Computed values

Compound	Space group	Case	Theory	Remark	Result	measured
Ti₇Ge₁₆OsO₄₈	P2, monoclinic	-	HSE	-	V/N 12.9 Å³ per atom	-
Nb2N3	P-4m2	(101) surface	GGA-PBEsol	-	surface energy σ 1.88 J/m^2	-
Mg₃Zn₁₂GeSe₁₆	I4̄3m, cubic	-	r2SCANh	-	computed E_g 1.56 eV	-
Li₃Cu₂AlSi₂S₈	P2₁, monoclinic	-	HSE	-	computed minimum direct energy gap 2.27 eV; mass per unit volume 2.65 g cm⁻³; E_hull (compound itself excluded from the hull) 40 meV atom⁻¹	-
BeS	Pnma	-	rev-vdW-DF2	-	V/N 15.4 Å³ per atom	-
Sc₃₁GaSe₃₂S₁₆	C2/m, monoclinic	-	r2SCANh	-	V/N 23.1 Å³ per atom	-
CaSc₇V₇O₂₈(SO₄)	Fmm2, orthorhombic	-	HSE	-	magnetization M 0.00 Bohr magnetons per atom	-
MgHg3Te4	P-43m	-	HSE06 with spin-orbit coupling where it matters, at 300 K	-	HSE06 density-of-states hole mass m_dh 0.77 m₀	-
RaBa(O₂)₂	P4/nmm, tetragonal	-	HSE	-	computed minimum direct energy gap 3.92 eV	-
BeAl2SiO6	Pmna	-	TASK	-	computed offset of the lowest direct gap above the band gap from the TASK meta-GGA 0.00 eV	-
La₅AgS₈	I4̄, tetragonal	-	a learned potential, on slabs that it relaxed and DFT didn't	-	mean surface energy γ of the equilibrium morphology (slabs relaxed by ML force field, not by DFT) 0.89 J/m^2; area fraction of the dominant facet family in the Wulff shape (MLIP-relaxed slabs, no DFT relaxation) 24 %; Wulff shape flatness (MLIP-relaxed slabs, no DFT relaxation) 1; equilibrium morphology elongation (slabs optimised with an ML potential, not with DFT) 1.15; sphericity Ψ of the Wulff construction from slabs optimized with a machine-learned interatomic potential and not with DFT 0.96	-
Li3BaCaPN4	P21	-	r²SCAN	-	mass per unit volume 3.59 g cm⁻³; E_hull (compound itself excluded from the hull) 15 meV atom⁻¹; cohesive energy per atom 4.10 eV atom⁻¹	-
K₃O	P6₃/mcm, hexagonal	-	r2SCAN+D3	-	magnetization M 0.00 Bohr magnetons per atom	-
CaP₂O₆N₂H₆	P2₁/c, monoclinic	-	HSE	-	computed E_g 7.43 eV	-
Na₂ZrSe₂	P3̄m1, trigonal	-	r2SCAN+rVV10	-	magnetization M 0.00 Bohr magnetons per atom	-
scheelite CaWO₄	-	ion: H, by: interstitial, directions: 3	a learned potential (on structures that it relaxed and DFT didn't)	-	energy barrier for interstitial hydrogen migration in three dimensions from a machine-learned interatomic potential 0.63 eV	-
BaNi2(AsO4)2	R-3	-	r2SCAN+U+rVV10	-	V/N 12.6 Å³ per atom	volume = 12.82 Å³/atom (diffraction)
MgZn₂BeS₄	Pc, monoclinic	-	r2SCAN, without spin-orbit coupling, over all directions	-	electron effective mass 0.29 m₀	-
Sc₂Ru₃RhAl₄	Amm2, orthorhombic	(001)-oriented surface, sites: 2	RPA, on RPBE's structures	-	E_ads^RPA(CO) -0.11 eV	-
Ba8Zr3Ta4O24	Cmmm	-	r²SCAN	-	K_0 142 GPa	-
antiferroelectric orthorhombic PbHfO₃	-	compare: mixture	LDA against the same mixture relaxed again	-	E(compound) − E(competing-phase mixture) in DFT-LDA 21 meV atom⁻¹	-
LiCa7V4O12	P3m1	-	HSE	-	ε_inf 4.00; lowest Γ-point optical vibrational wavenumber 154 cm-1; highest zone-centre vibrational frequency including the LO shift 606 cm-1	-
GaAl₆Sb₇	P6₃, hexagonal	-	r²SCAN	-	ion-clamped dielectric constant (r²SCAN) 10.46	-
La₅Nd₃O₁₂	I2₁2₁2₁, orthorhombic	-	HSE	4f moments left out	magnetization M 0.00 Bohr magnetons per atom	-